DFT results

compound & space group & case & experiment & theory & remark & result \\
\hline
ordered Ga₀.₈₇₅Al₀.₁₂₅P₀.₂₅Sb₀.₇₅ & R3m & - & - & PET-MAD-S 1.6 (machine-learned potential) & - & Voigt–Reuss–Hill shear modulus 33.05 GPa; aggregate Young's modulus Y (VRH) 82.52 GPa; c11 101.3 GPa; c12 33.43 GPa; c13 26.26 GPa; c33 117.8 GPa \\
VW₂Se₄Te₂ & P3m1 & -2% biaxial strain in the (0001) plane & - & r2SCAN+D3(BJ) & - & theoretical bandgap 0.0 eV \\
Ta2CrFeRu2 & C2/m & +1.5% uniaxial strain along [100] & - & PBEsol & - & volume 14 Å^3/atom \\
Pt2NiCuAl6 & Amm2 & - & - & HSE06 & doubtful: it includes the strain energy of another functional's geometry & formation enthalpy -0.7 eV/atom \\
intermetallic Ca₄Ni₄Ga & C2/m & - & - & HSE06 & - & electronic density of states near the Fermi level (within about 0.2 eV) 0.384 states/eV per atom \\
In₂B₂NAs₃ & Amm2 & at 9 GPa & - & PBEsol & - & electronic density of states near the Fermi level (within about 0.2 eV) 0.399 states/eV per atom \\
manganese cobalt germanide (Mn₂CoGe) & P4/mmm & +3% biaxial strain in the (001) plane, other dimensions held & - & HSE12 & doubtful: it relaxed to a cell whose proportions differ from the given one's by over 8% & electronic density of states near the Fermi level (within about 0.2 eV) 0.192 states/eV per atom; degree of spin polarisation around EF 22.44 %; largest on-site spin moment 4.396 μ_B; strain-induced change in total energy 16.43 meV per atom; avg. in-plane stress (+ = tension) 5.379 GPa \\
Ga₂MgGeN₄ & Pmm2 & on the lattice of MgGa2SnN4 & - & r2SCAN & - & Voigt–Reuss–Hill shear modulus 90.22 GPa; aggregate Young's modulus Y (VRH) 215.7 GPa; Poisson's ratio νH in the Hill approximation 0.195; polycrystalline longitudinal sound velocity 7.053 km s⁻¹; isotropic aggregate VS 4.340 km s⁻¹ \\
aluminum vanadium oxide (AlVO₄) & I4₁/amd & - & - & r2SCAN & - & absorption edge at α = 10 μm⁻¹ 3.453 eV; 589 nm reflectivity 16.37 %; n at 589 nm 2.359; extinction coefficient k at 589 nm 0.000; n at 193 nm 1.558; extinction coefficient k at 193 nm 0.861 \\
Ga₃AsBi₂ & P4/mmm & - & - & HSE06 & - & electronic density of states near the Fermi level (within about 0.2 eV) 0.421 states/eV per atom \\
intermetallic PdLi₈ & I4/mmm & - & - & BEEF-vdW & - & electronic density of states near the Fermi level (within about 0.2 eV) 0.394 states/eV per atom \\
BaSn2 & Pnma & - & BaSn2 (P-3m1): volume 34.65 Å³/atom (293 K, diffraction) & PET-OMat-S (machine-learned potential) & - & volume 38 Å^3/atom \\
rubidium copper gold oxide (Rb₄CuAu₃O₈) & Cm & at 0.5 GPa & - & HSE06 & doubtful: two programs disagree under PBEsol & theoretical bandgap 2.5 eV \\
Ba4Pb3O10 & I4/mmm & - & - & SevenNet-0 (machine-learned potential) & - & incompressibility 89 GPa \\
intermetallic ScLi₄Sn & F4̄3m & - & - & LDA (VWN) & - & electronic density of states near the Fermi level (within about 0.2 eV) 0.851 states/eV per atom \\
cobalt nickel platinum germanide (CoNi₃PtGe) & P3m1 & on the lattice of CoNi3SiGe & - & PBEsol & - & magnetic moment per atom 0.2 μB/atom \\